| compound | space group | case | functional | remark | result | lab value |
|---|---|---|---|---|---|---|
| ordered Cd<sub>0.5</sub>Zn<sub>0.5</sub>Se<sub>0.5</sub>Te<sub>0.5</sub> | R3m, rhombohedral | +2.4% biaxial (10-10) strain at constant perpendicular cell length | MACE-MPA-0 (machine-learned potential) | - | lowest optical phonon at the zone centre (negative if imaginary) 39.01 cm⁻¹ | - |
| HfSn<sub>2</sub>S<sub>5</sub>Se | - | 2D form, biaxial strain ε<sub>∥</sub> = +0.75% | DFT (r2SCAN) | doubtful | ionization energy 6.7 eV | - |
| rock-salt NaBr | - | - | DFT (LDA) | - | volume 25 Å³ per atom | volume 26.64 Å³/atom (diffraction) |
| ZrSn<sub>2</sub>SSe<sub>5</sub> | - | 2D form | DFT-PBE | - | mean distance to the nearest neighbour 2.680 Å; height between the outermost atoms 3.240 Å; lattice constant a 3.808 Å; lattice constant b 19.96 Å; mean distance from the Zr site to its 6 nearest neighbours 2.721 Å | - |
| CdAs<sub>2</sub>O<sub>6</sub> | P-31m, trigonal | (0001)-plane biaxial strain: +3% | DFT-PBEsol | - | strain normal to the (0001) plane -2.518 % | - |
| Li<sub>2</sub>HSeCl | Imma, orthorhombic | - | MACE-MPA-0 (machine-learned potential) | - | formation energy -1.1 eV per atom | - |
| Sr2BiVO6 | P4/mmm | - | DFT-PBE | not the ground state | magnetic moment 0.1 μB per atom | - |
| AlPd6Au | P4/mmm | on the lattice of MgPd6Au | rVV10 | - | density of states within about 0.2 eV of the Fermi level 0.943 states/eV per atom | - |
| NiCu<sub>3</sub> | Pm-3m, cubic | keeping the PtCu<sub>3</sub> lattice | WC | doubtful | density of states within about 0.2 eV of the Fermi level 0.596 states/eV per atom | - |
| AgAu2Sn | F-43m | - | DFT-PBE | - | density of states within about 0.2 eV of the Fermi level 0.276 states/eV per atom; mean Fermi velocity 9.330 10⁵ m/s | - |
| PdNiSi<sub>2</sub> | Pmn2<sub>1</sub>, orthorhombic | (100)-plane biaxial strain: -3% | DFT (LDA) | - | density of states within about 0.2 eV of the Fermi level 0.241 states/eV per atom | - |
| ordered In<sub>0.375</sub>Ga<sub>0.5</sub>Al<sub>0.125</sub>Sb | Pm, monoclinic | - | DFT-PBE | - | density 5.208 g/cm³; mean distance to the nearest neighbour 2.721 Å; lattice constant a 7.818 Å; lattice constant b 4.502 Å; lattice constant c 14.94 Å; β of the conventional cell 99.96 ° | - |